First-principles data

Crystal	Symmetry	Case	lab value	Functional	Remark	Result
NbZrBa2O6	Fm-3m, No. 225	-	-	PBEsol	-	Poisson's ratio (Hill average) 0.265; longitudinal speed of sound in a polycrystal 6.817 km/s; transverse speed of sound in a polycrystal 3.854 km/s; elastic Debye temperature 525.2 K
ordered CdSe0.5Te0.5	P3m1, No. 156	biaxially strained by +1.5% in the (0001) plane	-	PBE	-	lattice constant a 4.600 Å; lattice constant c 7.332 Å; density 5.331 g/cm³; mean distance to the nearest neighbour 2.747 Å; shortest distance from Cd to its first shell of neighbours 2.692 Å; longest distance from Cd to its first shell of neighbours 2.873 Å
NbTa2C3	P-6m2, No. 187	under uniaxial strain of -1% in the [0001] direction	-	r2SCAN	-	volume 13.1 Å³ per atom
diamond-cubic germanium	-	-	volume 22.64 Å³/atom (298 K, diffraction)	LDA	-	volume 21.8 Å³ per atom
GeSi2O6	C2	+2% biaxial strain in the (001) plane	-	PBEsol	-	mean electron effective mass 0.53 electron masses
Al2AsSb	P-4m2	+1% biaxial strain in the (001) plane	-	r2SCAN	-	volume 26.3 Å³ per atom
CuAu-ordered InGaP2	P-4m2	-	-	PBEsol	doubtful	mean electronic relative permittivity 11.32; long-wavelength refractive index (mean over directions) 3.364
tungsten disulphide	-	two-dimensional (2D) nanosheet, uniaxial strain ε_yy = -1.5%, y in-plane and ⊥ shortest lattice vector	-	PBE	-	energy relative to the unstrained cell 3.131 meV/atom; uniaxial stress, positive in tension -2.131 N/m
IrCuAl6	P-6m2	-	-	PBE	-	lattice constant a 4.340 Å; lattice constant c 7.663 Å; density 5.548 g/cm³; mean distance to the nearest neighbour 2.507 Å; shortest distance from Ir to its first shell of neighbours 2.506 Å; longest distance from Ir to its first shell of neighbours 2.839 Å
ordered AlP0.5As0.5	R3m, No. 160	-	-	PBE	-	lowest optical phonon at the zone centre (negative if imaginary) 90.16 cm⁻¹; mean electronic relative permittivity 8.787; long-wavelength refractive index (mean over directions) 2.964; birefringence (extraordinary less ordinary index) 0.000
ordered Sr0.5Ca0.5FeO3	P4/mmm, No. 123	biaxially strained by +3% in the (100) plane	-	PBE	doubtful	energy relative to the unstrained cell 14.11 meV/atom
MgSnSTe	R3m, No. 160	biaxially strained by -0.5% in the (0001) plane	-	r2SCAN+rVV10	-	strain normal to the (0001) plane 0.621 %